Calculated properties

When MoSe2 (P63/mmc) is measured, the band gap is 1.14 eV (2H, single crystal, 300 K, photoluminescence). At the HSE level, 2H-MoSe$_2$ in P6$_3$/mmc, no. 194 shows a calculated VBM–CBM gap of 1.5 eV.